Crystal & Space group & System & Method & Result & observed \\
\hline
RbCeOSe & Pmm2 & under +1.2% of biaxial strain in the (001) plane (on the ordered crystal's own axes) & PBEsol & unit cell dimension a 4.001 Å; unit-cell edge length b 5.483 Å; c-axis length 5.587 Å & - \\
barium strontium lead oxide Ba2SrPbO & P4/mmm & +3.6% biaxial strain in the (001) plane & PBE & unit cell dimension a 5.704 Å; c-axis length 5.156 Å & - \\
gallium aluminum nitride GaAlN2 & P3m1 & substitutional O on the N site (next to 1 Al and 3 Ga), doped with 5.56% oxygen and biaxially strained by +0.5% in the (0001) plane & PBEsol & unit cell dimension a 3.162 Å; c-axis length 5.115 Å; mean dopant-site bond length (CN = 4) 1.990 Å; ΔV_atom/V_atom 0.632 % & - \\
intermetallic NaLiGa8 & C2/m & - & PBEsol & unit cell dimension a 11.87 Å; unit-cell edge length b 4.195 Å; c-axis length 8.117 Å; mass per unit volume 5.137 g/cm3; mean distance to the closest neighbouring atom 2.640 Å; angle β between the conventional lattice vectors a and c 109.9 degrees & - \\
HgTeWO6 & P-421m & - & PBE & unit cell dimension a 5.360 Å; c-axis length 9.545 Å & - \\
zirconium chloride (ZrCl4) & P2/c & - & PBE+D3(BJ) & unit cell dimension a 6.326 Å; unit-cell edge length b 7.406 Å; c-axis length 6.208 Å & a = 6.361, b = 7.407, c = 6.256 Å (X-ray diffraction, on the paper's own axes) \\
gallium aluminum nitride Ga2AlN3 & R3 & - & PBE & unit cell dimension a 5.520 Å; c-axis length 15.53 Å & - \\
intermetallic PdAg2 & Immm & - & PBE & unit cell dimension a 2.903 Å; unit-cell edge length b 4.031 Å; c-axis length 8.637 Å; mass per unit volume 10.59 g/cm3; mean distance to the closest neighbouring atom 2.855 Å; shortest interatomic distance d_min 2.851 Å & - \\
Ti3AlN4 & P-43m & - & r2SCAN & unit cell dimension a 4.540 Å & - \\
Cd3MgS2Se2 & Cmm2 & substitutional Cu on the Mg site, site fraction 1/4 & r2SCAN & unit cell dimension a 8.376 Å; unit-cell edge length b 8.391 Å; c-axis length 5.928 Å; mean dopant-site bond length (CN = 4) 2.369 Å; ΔV_atom/V_atom -1.483 % & - \\
indium gallium phosphide In3GaP4 & Pmm2 & substitutional Pb on the In site (site 2 of 2), (001)-oriented, in-plane biaxial strain of +1.5%, 1 of 12 sites doped & PBEsol & unit cell dimension a 4.134 Å; unit-cell edge length b 8.286 Å; c-axis length 5.728 Å; mean dopant-site bond length (CN = 4) 2.695 Å; ΔV_atom/V_atom 0.901 % & - \\
Mo4SeS7 & Cm & - & PBE+D3(BJ) & unit cell dimension a 24.95 Å; unit-cell edge length b 3.164 Å; c-axis length 5.477 Å & - \\